First-principles data

r2SCAN gives a neutral missing carbon atom (site 2 of 2) in monoclinic Zr5Al2C3 (space group C2/m) (cell size N_atoms = 30) an average DOS within approximately ±0.4 eV of the Fermi level of 0.378 states/eV per atom.
PBEsol gives the (010) surface of orthorhombic PtSi (space group Pnma) (3.6 Å film) a work function Φ of 5.04 eV. When PtSi (Pnma) is measured, the work function is 4.97 eV.
PET-OMat-S (machine-learned potential) predicts that trigonal Sc3Ga5BAl3N12 (space group P31m) has a heat of formation of -0.97 eV atom⁻¹.
PBEsol+D3 gives the GaP(110) surface (7.7 Å thick film) a CBM depth below vacuum of 4.25 eV. As measured, the (110) surface of GaP (F-43m) has an electron affinity of 3.74 eV ((110) face, photoemission ionisation energy less the band gap).
r2SCAN predicts that the trigonal LaAl2Ge2(11-20) surface (space group P-3m1) (6.5 Å thick film) has an average DOS within approximately ±0.2 eV of the Fermi level of 0.309 states/eV per atom.
r²SCAN+rVV10 gives a two-dimensional (2D) nanosheet of orthorhombic C (space group Fmmm) (thickness 1 layer) a mean nearest-neighbour (NN) spacing of 1.418 angstrom, a distance between the outermost atomic planes of 0.000 angstrom and a unit-cell edge length a of 2.456 angstrom.
PBE gives Mg4SnSi3N8 (space group R3m) an arithmetic mean of the Voigt and Reuss shear moduli of 69.02 GPa, a modulus of elasticity (Hill average) of 177.0 GPa, a single-crystal elastic constant C11 of 253.3 GPa, a single-crystal elastic constant C12 of 87.39 GPa, a single-crystal elastic constant C13 of 60.85 GPa and a single-crystal elastic constant C33 of 292.6 GPa.
PBE gives a neutral missing nitrogen atom (next to 5 Hf and 1 Ti) in tetragonal Hf2TiN3 (space group I4/mmm) (30 atoms per supercell, pure elements as reference) (remark: doubtful: it includes the strain energy of another functional's geometry) a defect formation energy of 3.49 eV.
PET-OMat-S (machine-learned potential) predicts that a zinc dopant on a lithium site in rhombohedral LiH (space group R-3m) (doped at 1 in 16, biaxially strained by -2.4% in the (111) plane) has a substitution energy E_sub of 2.36 eV.
rev-vdW-DF2 predicts that monoclinic Mo2ReS3Se3 (space group Cm) has a calculated band gap E_g of 0.00 eV.
BLYP gives an aluminum dopant on a silicon site in willemite-II Si3N4 (16.7% Al doping) a net spin magnetisation per cell of 1 μB and a largest on-site spin moment of 0.105 μB.
r2SCAN gives the (010) surface of Rb2Pd3Se4 (space group Fddd) (5.5 Å film) a mean nearest-neighbour (NN) spacing of 2.622 angstrom, a separation of the film's two opposite outermost atomic planes of 3.883 angstrom and a minimum atomic pair distance r_min of 2.369 angstrom.
PBEsol gives tetragonal TiMoN (space group I41md) a heat of formation of -0.96 eV atom⁻¹.
HSE06 predicts that the Si-III(110) surface (9.3 Å thick hydrogen-passivated film) has a calculated band gap E_g of 1.18 eV. Measurements on bulk Si (BC8, Ia-3) find a band gap of 0.03 eV (direct).
HSE06@PBE predicts that the rutile HfO2(100) surface (9.7 Å thick film) has a calculated minimum vertical band gap of 6.070 eV. Experiment gives bulk HfO2 (phase not stated) a smallest direct gap of 5.9 eV.
r²SCAN+rVV10 predicts that Sb substituting for Te (site 3 of 3) in Mo4S3Se2Te3 (space group Cm) (1 in 6) has a calculated largest spacing between adjacent energy levels near the Fermi level of 0.406 eV and a calculated highest occupied to lowest unoccupied eigenvalue gap of 0.000 eV.
PBEsol gives monoclinic GeHf5N8 (space group Pm) a calculated largest spacing between adjacent energy levels near the Fermi level of 1.347 eV and a calculated highest occupied to lowest unoccupied eigenvalue gap of 1.347 eV.
PBE+D3(BJ) predicts that monoclinic Pb3SnO4 (space group Pm) has an average spacing between adjacent layers of 5.800 angstrom.
PBEsol gives neutral carbon at an interstitial site in tetragonal ScNbSi4 (space group I4/mmm) (24 atoms per supercell, pure elements as reference) a defect formation energy of 1.19 eV.
HSE06@PBE predicts that the wurtzite ZnS(10-10) surface (space group P63mc) (13.3 Å thick film) has a calculated minimum vertical band gap of 3.306 eV. When bulk ZnS (2H, P63mc) is measured, the band gap is 3.91 eV (2 K, gap at Gamma).
PBEsol gives the orthorhombic FeNiB2(010) surface (space group Amm2) (4.3 Å thick film) a total magnetic moment per atom of 0.34 Bohr magnetons per atom.
PBEsol predicts that the (001) surface of ZrVP (space group Pnma) (3.9 Å film) has a γ_surf of 2.51 J m-2.
LDA predicts that rhombohedral ScGaAl2O6 (space group R3) has an electron effective mass m* of 0.49 m_0.
PBEsol gives a chlorine dopant on an oxygen site (4-fold site) in cubic Be4TeO7 (space group F-43m) (1/28 substitution) a unit-cell edge length a of 7.706 angstrom, a mean dopant-site bond length (CN = 4) of 1.972 angstrom and a change in average atomic volume of 4.060 %.